delafossite CuLaO2, tungsten on the copper site, 1 out of 8 by PBEsol (remark: doubtful: differences from other cells or methods may come from unequal k-meshes, smearings or other settings) => largest on-site spin moment 0.409 μ_B
Os2RuZn3F18 (#143) by LDA => largest on-site spin moment 1.955 μ_B
AlFe2Mn (#139) by N12 => largest on-site spin moment 1.989 μ_B
Al2Sm2SrO7 (#139) by r²SCAN => largest on-site spin moment 4.969 μ_B
AmCl3 (P63/m) by PBEsol+U => largest on-site spin moment 6.125 μ_B
V2In2O7 (#12) by EV93 => largest on-site spin moment 1.009 μ_B
NiCs2P2S6 (#14) by r²SCAN => largest on-site spin moment 1.454 μ_B
rhombohedral CrCl3, nanosheet, number of layers: 2 by LDA => largest on-site spin moment 2.695 μ_B
Bi2Gd2S3O3 (#8) by LC-ωPBE => largest on-site spin moment 6.809 μ_B
MoZrO4(100) slab (#65), slab thickness = 13.4 Å by HSE06 => largest on-site spin moment 1.255 μ_B
Ba4P2S (#141), neutral interstitial fluorine, supercell of 28 atoms by AM05 (remark: doubtful: differences from other cells or methods may come from unequal k-meshes, smearings or other settings) => largest on-site spin moment 0.126 μ_B
CoCaSb2, slab cut parallel to the (101) plane, thickness: approx. 8 Å, indexing: ordered cell by TASK (remark: doubtful) => largest on-site spin moment 1.501 μ_B
La2FeSnO6 (R-3), (11-20) surface, 5.8 Å film by r²SCAN (remark: not the ground state) => largest on-site spin moment 3.740 μ_B
CuBaP2O7 (#2) by r2SCAN+D3(BJ) => largest on-site spin moment 0.733 μ_B
NiCN2 (Cmcm) by HSE06 => largest on-site spin moment 1.612 μ_B
UPS (#129) by HSE06 => largest on-site spin moment 1.827 μ_B; vs experiment: ordered moment 1.6 μB (ZrSiS type, for U)
HgMnRb2Cl6 (#225) by r2SCAN+rVV10 (remark: not the ground state) => largest on-site spin moment 4.484 μ_B
SnGd3O (#21) by HSE06 => largest on-site spin moment 7.139 μ_B
OsFeSrO6 (#149) by LDA (remark: doubtful) => largest on-site spin moment 1.229 μ_B
Ag2Co3Rh (#1) by HSE12s (remark: doubtful: the cells may be in different spin or electronic states, so their differences needn't come from the stated change) => largest on-site spin moment 2.439 μ_B
α-Si3N4, niobium on the silicon site (site 2 of 2), 1 out of 24 by r²SCAN (remark: doubtful: two programs disagree under PBEsol) => largest on-site spin moment 0.472 μ_B
Ir2YO6(11-20) slab (#162), slab thickness = 10.4 Å by r²SCAN (remark: not the ground state; doubtful: the cells may differ in a second way, such as a distortion that only some of them made, so their differences needn't come from the stated change) => largest on-site spin moment 0.429 μ_B
MnTiO4(001) slab (#13), slab thickness = 4.9 Å by PBEsol+U (remark: not the ground state) => largest on-site spin moment 3.016 μ_B
Cr5Ba5O14 (#164) by r2SCAN+rVV10 (remark: not the ground state) => largest on-site spin moment 2.376 μ_B; vs experiment: ordered moment 2.1 μB (5-layer polytype, for Cr, 5 K, neutron powder diffraction)
VZnScO4 (#74), neutral vanadium vacancy defect, supercell of 28 atoms by HSE06 (remark: doubtful: differences from other cells or methods may come from unequal k-meshes, smearings or other settings) => largest on-site spin moment 0.884 μ_B
SnNiF6 (#148) by WC => largest on-site spin moment 1.687 μ_B
CmSe2 (P4/nmm), As substituting for Se (8-fold site), 1 in 16 by HSE06 => largest on-site spin moment 6.823 μ_B
FePdCl4 (#82) by B3PW91 => largest on-site spin moment 3.561 μ_B
Co3Ir3WTa (#38) by vdW-DF-cx => largest on-site spin moment 0.003 μ_B
FeTa3S6 (#182) by HSE06 => largest on-site spin moment 1.351 μ_B
VAl2Cl8 (C2/c) by r2SCAN+D3(BJ) => largest on-site spin moment 2.608 μ_B
LiMnSb (P4/nmm) by r²SCAN => largest on-site spin moment 4.345 μ_B